Compound; Space group; System; Method; Result; observed
AlCdCuTe₃; Cm, #8; -; r²SCAN+rVV10; calculated VBM–CBM gap 0.99 eV; -
Ca₃GeCl₃ (310); Pm-3m, #221; -; DFT-PBEsol; specific surface energy 0.46 J m⁻²; -
AlMg₂C; R-3m, #166; -; DFT-r2SCAN; atomic volume 16.2 Å³/atom; -
CuYO₃; Pnma, #62; -; r²SCAN+U; atomic volume 11.3 Å³/atom; -
InSi₂P; Pmn2₁, #31; -; r²SCAN, of the electrons alone, at long wavelengths; "birefringence magnitude 0.171; refractive index 3.335"; -
sodium lutetium tetrafluoride (NaLuF₄); P4/nbm, #125; -; DFT-r2SCAN; static dielectric constant ε0 8.7; -
MgAs2Te2Se2; R-3m; -; DFT-HSE06; calculated direct band gap 1.19 eV; -
Ta₂Tl₃O₆; P6₃/mcm, #193; -; r²SCAN+rVV10; net spin moment 0.00 μB/atom; -
K₃As₄OBr₂Cl₄F₇; P1, #1; -; DFT-HSE06; "calculated direct band gap 4.57 eV; calculated band gap with SOC 4.52 eV; ρ_calc 2.63 g cm⁻³; energy relative to competing phases 25 meV per atom"; -
Ta₃AlS₆; P6₃22, #182; -; DFT-HSE06; net spin moment 0.00 μB/atom; -
cubic copper oxoselenite; -; -; r²SCAN+U; bulk modulus K 69 GPa; bulk modulus 74.8 GPa (cubic, quoted from earlier high-pressure experiment)
LiCuIn2Te4; I-4; temperature: 300; Boltzmann equation in PET-MAD, on a structure that the potential relaxed and DFT didn't; "coherence fraction κC/κL at 300 K (MLIP, BTE) 0.76 %; 4-phonon scattering normalised by total scattering for heat-transporting modes at 300 K (phonon Boltzmann equation, MLFF) 18.6 %; mean free path above which phonons carry half of the heat at 300 K (Boltzmann transport, machine-learned potential) 169.4 nm; BTE-calculated a-axis lattice thermal conductivity κL at T = 300 K using a machine learning potential (MLP) 6.37 W/(m K); lattice thermal conductivity along the b axis at 300 K from the Boltzmann transport equation with a machine-learning potential 6.37 W/(m K); lattice thermal conductivity along [001] at 300 K obtained by solving the BTE with MLIP force constants 6.76 W/(m K)"; -
AgCd2GaTe4; I-42m; temperature: 300, bands: hse06, carriers: electrons, doping: 19; AMSET without the carriers' screening of phonons (r²SCAN's bands fitted to HSE06's, with spin-orbit coupling); "Seebeck coefficient calculated with AMSET at 300 K and an electron concentration of 10¹⁹ cm⁻³ -75 μV/K; AMSET-calculated power factor (PF) at 300 K, maximised over electron concentration 4.0 μW/(cm K²); maximum n-type power factor along the best axis at 300 K (AMSET) 4.0 μW/(cm K²); n-type power factor anisotropy at 300 K (AMSET, best-axis peak over worst-axis value at the same doping) 1.0; maximum figure of merit zT under electron doping at 300 K using an assumed lattice thermal conductivity 0.11"; -
MgLa₃H₄; P4/mmm, #123; -; Meep, on r²SCAN; "WGP ER (λ = 193 nm) 13.0 dB; wire grid polarizer transmission (193 nm) 24 %"; -
BiCo₂TaScSb; I-4, #82; -; Meep, on r²SCAN with the gap of HSE06; "WGP ER (λ = 365 nm) 43.2 dB; wire grid polarizer transmission (365 nm) 62 %"; -
Ba3SrNiO5; P4/nmm; -; HSE06, on the structure from r²SCAN+U; electronic contribution to the dielectric constant 3.79; -